First-principles data

trigonal HgZn2SeTe2 (P3m1, #156), (10-10) biaxial strain, ε = +1.5% by r2SCAN → energy relative to the unstrained cell 3.422 meV/atom, mean in-plane stress, positive in tension 1.256 GPa
R-phase bismuth ferrite, +2.25% biaxial strain parallel to (0001), zero out-of-plane strain by SevenNet-l3i5 (machine-learned potential) → energy relative to the unstrained cell 11.86 meV/atom, mean in-plane stress, positive in tension 6.230 GPa
trigonal WMoN2 (P3m1, #156), under uniaxial strain of +0.75% in the [0001] direction by PBEsol → volume 12 Å³ per atom
zinc-blende aluminum arsenide (F-43m, #216), (001) biaxial strain, ε = +0.75% by LDA → theoretical band gap 1.5 eV; vs experimental value: unstrained AlAs (F-43m): band gap 2.16 eV (approximate)
rhombohedral AgMg (R-3m, #166) by PBEsol → volume 18 Å³ per atom; vs experimental value: AgMg (Pm-3m): volume 18.16 Å³/atom (diffraction)
WC-type niobium nitride by vdW-DF-cx → density of states within about 0.2 eV of the Fermi level 0.112 states/eV per atom
B2 MnZn (Pm-3m, #221), (001) biaxial strain, ε = -0.8% by PBE → volume 14 Å³ per atom; vs experimental value: unstrained MnZn (Pm-3m): volume 14.47 Å³/atom (diffraction)
trigonal Na3Li3Sb2 (P3m1, #156) by PBE → volume 25 Å³ per atom